Simulation summary

V₂Se₅ (P2/m), at 3 GPa / PBEsol / density 5.045 g/cm3 / mean distance to the closest neighbouring atom 2.354 Å / minimum distance from V to any other atom 2.270 Å
4H-BaRuO₃ (P6₃/mmc), -1.5% biaxial strain in the (0001) plane / PBEsol / strain energy 5.190 meV atom⁻¹ / mean biaxial stress (tension positive) -4.063 GPa
LaGaB₂O₆ (R3) / PBE / volume 12 Å^3/atom
Ni₆InSn (P4/mmm) / MACE-MPA-0 (machine-learned potential) / volume 13 Å^3/atom
TaNbO₅ (I4mm) / PBEsol / formation energy -2.6 eV per atom
hexagonal LaCl3 (P63/m) / revPBE+D3 (remark: without LO-TO splitting) / highest phonon wavenumber at q = 0 (without LO–TO splitting) 261 1/cm; vs experimental value: highest zone-centre phonon = 217 cm⁻¹ (Raman scattering)
Cu₂GaAlO₄ (P3̄m1), +2.4% biaxial strain in the (0001) plane, other dimensions held / GW (G0W0 from PBE) (remark: doubtful: the k-points may have missed a band edge, or a crossing of bands) / computed band-gap energy 2.4 eV; vs experimental value: unstrained CuAl0.5Ga0.5O2 (alloy, R-3m): band gap = 2.84 eV (optical absorption)
Lu₂Ni₃Si₅ (Ibam), -1% uniaxial strain along [010] / PET-OMat-S (machine-learned potential) / strain energy 0.668 meV atom⁻¹ / longitudinal stress in uniaxial tension (+) or compression (−) -1.426 GPa
Cd7SeSTe5 (Cm) / LDA / volume 31 Å^3/atom
Zn3CdS2SeTe (Cm), +1.5% biaxial strain in the (001) plane / Stillinger-Weber (force field) / strain energy 4.378 meV atom⁻¹ / mean biaxial stress (tension positive) 1.921 GPa
Y₂AlGaO₆ (R3) / PBEsol / formation energy -3.1 eV per atom
MoTi₇N₈ (P2/m) / PBEsol / density 6.018 g/cm3 / mean distance to the closest neighbouring atom 2.093 Å / lattice parameter along the a axis 5.170 Å / cell parameter along the b axis 2.980 Å / lattice constant c 9.882 Å / lattice parameter β (conventional cell) 100.2 °
ZrSi₄C₅ (R3m) / GFN1-xTB (tight binding) / volume 12 Å^3/atom
hexagonal LiI, -0.75% biaxial strain in the (0001) plane / PBEsol / volume 32 Å^3/atom; vs experimental value: unstrained LiI (Fm-3m): volume = 27.00 Å³/atom (diffraction)
InAlO₃ (R3), +2.25% biaxial strain in the (0001) plane, other dimensions held / MACE-MPA-0 (machine-learned potential) / strain energy 15.79 meV atom⁻¹ / mean biaxial stress (tension positive) 9.586 GPa
HfTi₃O₈ (Cmmm), +1.5% biaxial strain in the (010) plane, other dimensions held / GFN1-xTB (tight binding) / directional harmonic mean hole mass ⟨1/mh*⟩⁻¹ 0.797 m0 / strain energy 4.967 meV atom⁻¹ / mean biaxial stress (tension positive) 5.289 GPa
HfTa (P4/mmm) / SCAN / volume 19 Å^3/atom
In₃PAs₂ (Imm2) / PBEsol / formation energy -0.2 eV per atom
TaNbN₂ (Pm), +2% biaxial strain in the (001) plane, other dimensions held / PBE / density of states N(E) averaged over approximately EF ± 0.4 eV 0.085 states/eV per atom / strain energy 21.02 meV atom⁻¹ / mean biaxial stress (tension positive) 15.02 GPa
Mo₃Zr₂N₅ (R3̄m), on the lattice of Hf3Zr2N5 / WC / density of states N(E) averaged over approximately EF ± 0.2 eV 0.547 states/eV per atom
Cd₆As₃P (R3̄m) / MACE-MPA-0 (machine-learned potential) (remark: without LO-TO splitting) / highest phonon wavenumber at q = 0 (without LO–TO splitting) 226 1/cm
La2ScNb (Pmm2) / LAK (remark: doubtful: it includes the strain energy of another functional's geometry) / formation energy 0.6 eV per atom
Fe2CoPt3Ni2 (Pmm2) / LDA / net magnetic moment μ 1.3 Bohr magnetons per atom
Pb₂LaNbO₆ (Fm3̄m) / PBEsol / lattice parameter along the a axis 8.573 Å / density 7.824 g/cm3 / mean distance to the closest neighbouring atom 2.220 Å